Q: What does r2SCAN meta-GGA give for Hf substituting for Ti in TiPdGe (P-62m) (16.7% Hf)?
A: The a is 6.624 Å, the c is 3.742 Å, the doped-site bond distance d$_{avg}$, averaged over the 11 nearest neighbours is 2.888 Å and the change in average atomic volume is 1.332 %.

Task: estimate the r2SCAN meta-GGA result for tetragonal SrPd$_4$Si$_4$ (I4/m).
Answer: a 8.347 Å, c 4.599 Å, ρ$_{calc}$ 6.485 g/cc, average nearest-neighbour interatomic distance 2.515 Å and shortest nearest-neighbor distance 2.429 Å

Task: estimate the DFT (PBEsol) result for FeSi2 (Cmce).
Answer: a 9.782 Å, cell parameter along the b axis 7.708 Å and c 7.746 Å
Experimentally, it has a = 9.863, b = 7.791, c = 7.833 Å (diffraction, on the paper's own axes).

Task: estimate the DFT (PBEsol) result for FePt4Zn (P4/mmm).
Answer: a 2.738 Å, c 11.30 Å, ρ$_{calc}$ 17.67 g/cc, average nearest-neighbour interatomic distance 2.639 Å and shortest nearest-neighbor distance 2.626 Å

Task: estimate the r2SCAN meta-GGA result for orthorhombic CrRu$_2$ (Pnma).
Answer: a 5.167 Å, cell parameter along the b axis 4.031 Å, c 7.499 Å, ρ$_{calc}$ 10.81 g/cc, average nearest-neighbour interatomic distance 2.470 Å and shortest nearest-neighbor distance 2.443 Å

Task: estimate the r2SCAN meta-GGA result for the point defect $\mathrm{Sn_{Al}}$ in cubic Rh$_6$Al$_2$B (Fm$\bar{3}$m) (site fraction 1/8).
Answer: a 7.832 Å, doped-site bond distance d$_{avg}$, averaged over the 12 nearest neighbours 2.811 Å and change in average atomic volume 1.027 %

Q: What does r2SCAN meta-GGA give for Ru substituting for Co in TiMnCo4 (F-43m) (1 in 16) (remark: doubtful)?
A: The a is 6.686 Å, the doped-site bond distance d$_{avg}$, averaged over the 6 nearest neighbours is 2.431 Å and the change in average atomic volume is 1.876 %.

Q: What does r2SCAN meta-GGA give for the point defect $\mathrm{Si_{Sb}}$ in A15 V$_3$Sb (site fraction 1/8)?
A: The a is 4.880 Å, the doped-site bond distance d$_{avg}$, averaged over the 12 nearest neighbours is 2.637 Å and the change in average atomic volume is -1.514 %.

Q: What does r2SCAN meta-GGA give for Hf3TiVN5 (R3m)?
A: The a is 3.125 Å and the c is 37.68 Å.

Task: estimate the r2SCAN meta-GGA result for monoclinic KVS$_2$O$_8$ (C2/m).
Answer: a 8.213 Å, cell parameter along the b axis 5.162 Å and c 7.839 Å

Q: What does r2SCAN meta-GGA give for the point defect $\mathrm{I_{Te}}$ in tetragonal Ga$_4$SnSb$_2$Te (I$\bar{4}$2m) (site fraction 1/4)?
A: The a is 6.207 Å, the c is 12.47 Å, the doped-site bond distance d$_{avg}$, averaged over the 4 nearest neighbours is 2.980 Å and the change in average atomic volume is 2.176 %.

Q: What does r2SCAN+D3(BJ) give for Ga substituting for Sn in ZrSnS2Se2 (P-1) (1 in 4)?
A: The a is 3.672 Å, the cell parameter along the b axis is 6.548 Å, the c is 12.70 Å, the doped-site bond distance d$_{avg}$, averaged over the 6 nearest neighbours is 2.628 Å and the change in average atomic volume is -1.172 %.